## MgAl5, (010) thin film, approx. thickness: 7 Å, orientation: {110} (parent cubic basis), substitution: In for outermost Al
PBEsol results
DOS within ~0.2 eV of EF: 0.446 states/eV per atom

## CoNiSi2 (space group P2_1)
PBEsol results
ΔHf: -0.6 eV per atom

## delta′-NbN (space group P63/mmc), P substituting for N, 12.5% P
PBE results
cell length a: 3.049 Å
unit-cell parameter c: 5.669 Å
average bond length at the dopant site (6 nearest neighbors): 2.357 Å
per-atom volume change ΔV/V0: 6.442 %

## ordered Mg0.25Zn0.75O (space group P-4m2)
PBE results
calculated largest spacing between adjacent energy levels near the Fermi level: 1.158 eV
calculated HOMO-LUMO gap: 1.158 eV
observed: Mg0.25Zn0.75O (alloy, P63mc): band gap 3.83 eV (film, optical absorption)

## SnSiGeO6 (space group P1)
r2SCAN results
bulk modulus K: 33 GPa

## Li2AlGa2As (space group P3m1)
PBE+D3(BJ) results
DOS within ~0.2 eV of EF: 0.203 states/eV per atom

## SnPb2Mg3Se6 (space group C2/m)
GLLB-SC results
harmonic average of the effective mass of holes over crystal directions: 0.307 m_e

## rhombohedral GeSe, two-dimensional (2D) nanosheet, number of layers: 2
HSE06@PBE results
remark: doubtful
conduction band minimum below the vacuum level: 4.3 eV
observed: GeSe (Pnma): electron affinity 4.27 eV (ionisation energy less the band gap)

## ordered Ga0.5Al0.5B2N3 (space group P3m1), neutral Al_Ga defect, 48-atom supercell, referenced to the pure elements
PBE results
E_f: -2.3 eV

## Cu4TiP2As2 (space group P4/mmm), neutral As_Ti defect, 36-atom supercell, referenced to the pure elements
PBE results
E_f: 3.6 eV

## NiCuZn2 (space group Pmmm), Pd_Ni defect, in-plane biaxial strain of -2.4%, (010)-oriented ({001} in the tetragonal setting), 1 of 8 sites doped
PBEsol results
DOS within ~0.4 eV of EF: 0.376 states/eV per atom

## ordered PtS0.5Se0.5Te (space group Pm)
PBE results
DOS within ~0.4 eV of EF: 0.293 states/eV per atom

## PtNiAl3 (space group Cm), neutral N_i defect, 30-atom simulation cell, -0.5% equibiaxial strain parallel to (11-20)
revPBE results
DOS within ~0.4 eV of EF: 0.252 states/eV per atom

## ordered AlP0.5As0.5 (space group P-4m2), neutral P_Al defect, 32-atom supercell, referenced to the pure elements
LDA results
remark: doubtful: it includes the strain energy of another functional's geometry
E_f: 2.8 eV

## HfSTe (space group P3m1), two-dimensional (2D) nanosheet, number of layers: 4
PBE+D3(BJ) results
DOS within ~0.2 eV of EF: 0.221 states/eV per atom

## zinc-blende GaBi (space group F-43m), (110) surface, t_film = 13.4 Å
LDA results
vacuum work function: 4.1 eV

## delta′-Ti2N (space group I4_1/amd)
PBEsol results
cell length a: 4.108 Å
unit-cell parameter c: 8.775 Å
crystal density: 4.922 g/cm^3
avg. NN distance rNN: 2.031 Å
minimum interatomic distance: 2.031 Å
observed: a = 4.144, c = 8.787 Å (δ'); Ti2N (P42/mnm): density 4.913 g/cm³ (X-ray density)

## ordered Sn0.5Si0.25Ge0.25O2 (space group Pm)
rigid-ion Morse (force field) results
mean atomic volume: 10 Å³/atom

## GaAlO3, (100) thin film, thickness: approx. 12 Å, indexing: ordered cell, substitution: In for outermost Al
HSE06@PBE results
ionization energy: 7.8 eV

## CaFCl (space group P6_3/mmc), (11-20) surface, t_film = 3.9 Å
HSE06@PBE results
ionization energy: 9.2 eV

## InGaAlAs3 (space group P3m1), (11-20) surface, t_film = 6.2 Å
PBE results
remark: doubtful: it includes the strain energy of another functional's geometry
surface energy σ: 0.6 J m⁻²

## InGaSb2, (11-20) film, about 9 Å thick
HSE06@PBE results
ionization energy: 5.0 eV

## CaAlAs (space group P3m1), (11-20) surface, t_film = 7.9 Å
LDA results
remark: doubtful: it includes the strain energy of another functional's geometry
surface energy σ: 0.8 J m⁻²

## B20 MnSi (space group P213)
PBEsol results
mean atomic volume: 11 Å³/atom
observed: volume 11.84 Å³/atom (diffraction)